Computed values

Formula & Space group & System & Functional & Remark & Result & experiment \\
\hline
TaSiP & - & (100) film, about 8 Å thick (on the ordered crystal's own axes) & r2SCAN & - & density of electronic states g(E) within roughly 0.2 eV on either side of the Fermi level 0.394 states/eV per atom & - \\
orthorhombic InYO₃ & - & (100)-oriented surface, 5.8 Å thick film & vdW-DF-cx & - & valence band maximum below the vacuum level 5.7 eV & - \\
Ni₆AgIn₄Bi intermetallic & Imm2, orthorhombic & Au_Ni (site 1 of 2), sublattice concentration 1/18 & HSEsol & - & density of electronic states g(E) within roughly 0.4 eV on either side of the Fermi level 0.340 states/eV per atom & - \\
Ag₂Al intermetallic & P2₁/m, monoclinic & (010)-oriented surface, 8.9 Å thick film & HISS & - & workfunction 4.1 eV & - \\
magnesium oxide MgO & P6₃mc, hexagonal & (112̄0)-oriented surface, 8.1 Å thick film & vdW-DF & doubtful: it includes the strain energy of another functional's geometry & surface energy γ 1.5 J/m2 & MgO (Fm-3m): mean surface energy 1.2 J/m² (approximate experimental value) \\
YB₂C & Pbam, orthorhombic & (010)-oriented surface, 13.6 Å thick film & MS-PBEl & doubtful: it includes the strain energy of another functional's geometry & surface energy γ 2.6 J/m2 & - \\
AgBC₄N₄ & P4̄3m, cubic & Zn_Ag, Zn doping level: 25% & r2SCAN & - & total magnetization of the cell 1 μB; maximum local spin moment 0.032 μB & - \\
GdHg & Pm-3m & (110) surface, 7.8 Å film & CHGNet 0.3.0 (machine-learned potential) & - & surface energy γ 0.4 J/m2 & - \\
YSc3In2N6 & P-3m1 & Pb substituting for In, 1 in 8 & HSE06 & doubtful: it includes the strain energy of another functional's geometry & energy of substitution 3.1 eV & - \\
In3GaBi4 & P-43m & Si substituting for Ga, 1 in 4 & r2SCAN+SOC & - & energy of substitution 1.1 eV & - \\
strontium gallium niobium oxide Sr₂GaNbO₆ & I4/m, tetragonal & - & HSE06 & - & calculated min. direct gap 4.958 eV & band gap 3.8 eV (powder, diffuse reflectance) \\
GaY₈Te₄S₃ & R3̄m, rhombohedral & neutral V_Y (3-fold site), 32-atom cell, μ_i = μ_i(pure element) & vdW-DF & doubtful: it includes the strain energy of another functional's geometry & formation enthalpy 1.0 eV & - \\